Calculated properties

- Ge2S3Te (R-3m): DFT-PBE density of states within about 0.4 eV of the Fermi energy 0.348 states/eV per atom
- ordered Cd0.5Zn0.5Se0.75Te0.25 (Pmm2), strained +1.2% in shear between [001] and [010]: DFT-PBE lowest optical-branch frequency at the BZ center (negative for an imaginary mode) 38.40 cm^-1
- bct Sn (I4/mmm): SevenNet-l3i5 (machine-learned potential) V/N 28.1 A^3/atom [expt.: volume 29.51 Å³/atom (diffraction)]
- WTe2, sheet: DFT (r2SCAN) E_vac − E_CBM 3.66 eV
- HfVMo2 (P2/m): DFT (r2SCAN) K0 192 GPa
- InGaSb2 (P3m1): DFT (LDA) (remark: doubtful) GH 25.52 GPa, aggregate Young's modulus Y (VRH) 65.36 GPa, C11 84.60 GPa, C12 34.39 GPa, C13 26.15 GPa, C33 104.8 GPa
- Ca3HfTi2O9 (P-3m1): DFT (r2SCAN) electron effective mass m* 0.66 mₑ
- ordered RuGe0.25Sn0.75 (R3): SevenNet-l3i5 (machine-learned potential) lowest optical-branch frequency at the BZ center (negative for an imaginary mode) 79.98 cm^-1
- GeSb2S4, 2D sheet: revTPSS (remark: doubtful: the gap is so narrow that the bands may be crossed or inverted) computed E_gap 0.11 eV
- PbCdSe2 (Cm): MS2 electron effective mass m* 0.21 mₑ
- Bi4PO4Cl (C2/m), under biaxial strain of -1% in the (001) plane: MACE-MPA-0 (machine-learned potential) strain energy per atom 1.292 meV/atom, mean in-plane stress σ∥ (positive = tensile) -1.043 GPa
- MoReSe4 (P-6m2): PBE+D3(BJ) V/N 19.4 A^3/atom
- rock-salt indium nitride, at the lattice parameters of ZrN: PET-OMat-S (machine-learned potential) longitudinal wave velocity of the polycrystalline aggregate 6.416 km/s, shear sound speed (polycrystalline) 3.547 km/s, ΘD (elastic) 512.0 K [expt.: unstrained InN (wurtzite, P63mc): Debye temperature 660 K (calorimetric, calorimetry)]
- indium bismuthide (R-3m): DFT-PBEsol density of states within about 0.2 eV of the Fermi energy 0.563 states/eV per atom, ΔE relative to P4/nmm 67.52 meV/atom
- ZrGeSiS6 (P2): DFT-PBE crystal density 2.134 g cm⁻³, mean NN distance 2.199 angstrom, lattice parameter along the a axis 6.536 angstrom, unit-cell edge length b 7.519 angstrom, c lattice constant 6.847 angstrom, β (conventional cell) 117.3 °
- Na2KCrF6 (Fm-3m): MS2 maximum site-projected spin moment 2.717 Bohr magnetons
- WTa (Cmmm): EAM (force field) V/N 16.8 A^3/atom
- Pb2TiSnO6 (Fm-3m): SevenNet-l3i5 (machine-learned potential) lowest optical-branch frequency at the BZ center (negative for an imaginary mode) -108.2 cm^-1
- antiperovskite Cr3GaN: DFT-PBEsol V/N 10.8 A^3/atom
- La2ZnSiO6 (P4/mmm): optB88-vdW harmonic average of the effective mass of holes over crystal directions 0.700 mₑ
- ordered Hf0.5Zr0.5N (P4/mmm), -0.5% [110] uniaxial strain: DFT-PBE lattice parameter along the a axis 3.223 angstrom, c lattice constant 4.568 angstrom, crystal density 10.42 g cm⁻³, mean NN distance 2.272 angstrom, smallest first-neighbour distance of nitrogen 2.272 angstrom, largest N–ligand distance in the first coordination shell 2.286 angstrom
- ordered InP0.2As0.4Sb0.4 (Cm), under biaxial strain of -2.4% in the (010) plane: PET-OMat-S (machine-learned potential) V/N 30.6 A^3/atom
- hexagonal titanium diboride, -3% biaxial strain parallel to (11-20), zero out-of-plane strain: SevenNet-0 (machine-learned potential) lowest optical-branch frequency at the BZ center (negative for an imaginary mode) 392.0 cm^-1
- NASICON-type RbSn2P3O12: DFT-PBEsol computed minimum direct band gap 3.647 eV
- CrB-type strontium monosilicide (Cmcm), under biaxial strain of +1.2% in the (100) plane: DFT-PBE largest Sr–ligand distance in the first coordination shell 4.096 angstrom, lattice strain perpendicular to the (100) planes -0.738 %
- YFeNi3B (P6/mmm): DFT-PBE V/N 12.6 A^3/atom
- Rb2Co4O7 (C2/m): DFT (r2SCAN) magnetic moment 0.00 μB/atom
- TaCrN2 (P-6m2), at 6 GPa: AM05 magnetic moment 0.17 μB/atom
- tetragonal perovskite potassium niobate, +2.25% biaxial strain parallel to (001), zero out-of-plane strain: GW (G₀W₀@PBE) computed E_gap 2.52 eV
- TiF3, sheet: DFT (r2SCAN) lattice parameter along the a axis 5.448 angstrom, mean NN distance 1.988 angstrom, thickness excluding van der Waals radii 2.028 angstrom, smallest first-neighbour distance of fluorine 1.988 angstrom, largest F–ligand distance in the first coordination shell 1.988 angstrom
- Ti3Co3Ge2Si (P-62m): DFT-PBEsol lattice parameter along the a axis 6.078 angstrom, c lattice constant 3.658 angstrom, crystal density 7.006 g cm⁻³, mean NN distance 2.420 angstrom, smallest first-neighbour distance of titanium 2.575 angstrom, largest Ti–ligand distance in the first coordination shell 3.140 angstrom
- Co3Cu3Sn2 (R3m): DFT (LDA) computed E_gap 0.00 eV